Calculated properties

We ran DFT (r2SCAN) on bcc Cr (8 GPa) and found that its volume is 10.9 Å³/atom. Measurements on Cr (Im-3m) at ambient pressure find a volume of 11.99 Å³/atom (diffraction).
When delafossite CuAlO2 (space group R-3m) is calculated with DFT (LDA), the volume is 9.7 Å³/atom. In experiments on it, the volume is 10.04 Å³/atom (diffraction).
When scandium aluminum nitride (Sc2AlN3) (space group Immm) is calculated with DFT (LDA), the volume is 10.1 Å³/atom.
We ran DFT (LDA) on cubic BAs (space group F-43m) (biaxially strained by -1.5% in the (001) plane) and found that its volume is 12.9 Å³/atom. When unstrained BAs (F-43m) is measured, the volume is 13.63 Å³/atom (diffraction).
We ran DFT (LDA) on A15 Cr3Si and found that its volume is 10.9 Å³/atom. Experimentally, it has a volume of 11.81 Å³/atom (diffraction).
When the Ru-Cu-Ni compound Ru2CuNi (space group P3m1) is calculated with MACE-MPA-0 (machine-learned potential), the volume is 12.8 Å³/atom.
When NaCl-type SnSb is calculated with MS2, the volume is 27.8 Å³/atom. When it is measured, the volume is 28.79 Å³/atom (diffraction).
When PtAg3 (space group Pmmm) is calculated with DFT (r2SCAN), the volume is 16.7 Å³/atom.
We ran DFT-PBE on pyrite-type AuSb2 (2 GPa) and found that its volume is 25.3 Å³/atom. When AuSb2 (Pa-3) at ambient pressure is measured, the volume is 24.60 Å³/atom (diffraction).
When hcp Ru (space group P63/mmc) (at 1.5 GPa) is calculated with EAM (force field), the volume is 13.5 Å³/atom. When Ru (P63/mmc) at ambient pressure is measured, the volume is 13.57 Å³/atom (diffraction).
When the Rh-Pt-Ag-Al compound RhPtAgAl3 (space group P4mm) is calculated with DFT-PBE, the volume is 14.9 Å³/atom.
When LiGa (space group Fd-3m) is calculated with DFT-PBEsol (remark: doubtful), the volume is 14.6 Å³/atom. In the lab, it shows a volume of 14.54 Å³/atom (diffraction).
When the Nb-Ru-Pt-Cu compound NbRuPtCu (space group P4mm) is calculated with PET-MAD-S 1.6 (machine-learned potential), the volume is 14.7 Å³/atom.
When indium gallium nitride (In2GaN3) (space group P-3m1) (biaxially strained by +3% in the (0001) plane) is calculated with PBE+D3, the volume is 12.3 Å³/atom.
We ran DFT-PBE on aluminum gallium fluoride (AlGaF6) (space group R-3) and found that its volume is 12.1 Å³/atom.
When the Pd-Cu-Au compound Pd2CuAu (space group P3m1) is calculated with optB88-vdW, the volume is 15.3 Å³/atom.
We ran MACE-MPA-0 (machine-learned potential) on TiAlCN (space group R3m) and found that its volume is 9.6 Å³/atom.
We ran DFT-PBEsol on Sr2NH (space group R-3m) and found that its volume is 19.2 Å³/atom.
When B1 TaC (4 GPa) is calculated with CHGNet 0.3.0 (machine-learned potential), the volume is 11.1 Å³/atom. In the lab, TaC (Fm-3m) at ambient pressure shows a volume of 11.04 Å³/atom (diffraction).
We ran PET-OMAD-S (machine-learned potential) on rocksalt AgCl and found that its volume is 20.2 Å³/atom. In the lab, AgCl (Fm-3m) shows a volume of 21.33 Å³/atom (diffraction).
When C15 Ni2La (space group Fd-3m) is calculated with DFT-PBE, the volume is 16.7 Å³/atom. Experimentally, it has a volume of 16.29 Å³/atom (diffraction).
When fcc La (space group Fm-3m) is calculated with DFT-PBEsol, the volume is 34.1 Å³/atom. As measured, La (Fm-3m) has a volume of 37.30 Å³/atom (diffraction).
We ran DFT-PBEsol on TiHfCN (space group P4/mmm) and found that its volume is 10.8 Å³/atom.
We ran DFT-PBEsol on Ga3AlN4 (space group I-42m) and found that its volume is 11.1 Å³/atom.
We ran DFT-PBEsol on cadmium zinc sulfide (CdZnS2) (space group P-4m2) and found that its volume is 21.7 Å³/atom.
When α-Ti (space group P6_3/mmc) (biaxially strained by -1.5% in the (0001) plane) is calculated with PET-OMat-S (machine-learned potential), the volume is 16.9 Å³/atom. In the lab, unstrained Ti (P63/mmc) shows a volume of 17.66 Å³/atom (diffraction).
We ran PET-OMAD-S (machine-learned potential) on Ba2AsCl (space group R-3m) and found that its volume is 35.4 Å³/atom.
We ran optB88-vdW on NaCl-type LaS (biaxially strained by -2% in the (001) plane) and found that its volume is 24.8 Å³/atom. In the lab, unstrained LaS (Fm-3m) shows a volume of 24.24 Å³/atom (diffraction).
When the Ca-Pd compound CaPd5 (space group P6/mmm) is calculated with MACE-MPA-0 (machine-learned potential), the volume is 18.6 Å³/atom. Measurements on CaPd5 (P6/mmm) find a volume of 16.15 Å³/atom (diffraction).
When Zr (space group Fm-3m) is calculated with DFT-PBE, the volume is 23.1 Å³/atom. Measurements on Zr (Im-3m) find a volume of 23.72 Å³/atom (diffraction).
When rocksalt ZrC (space group Fm-3m) is calculated with BLYP, the volume is 13.5 Å³/atom. Experimentally, it has a volume of 12.98 Å³/atom (298 K, diffraction).
When magnesium zinc aluminum oxide (MgZnAl4O8) (space group F-43m) is calculated with PET-OMAD-S (machine-learned potential), the volume is 9.5 Å³/atom.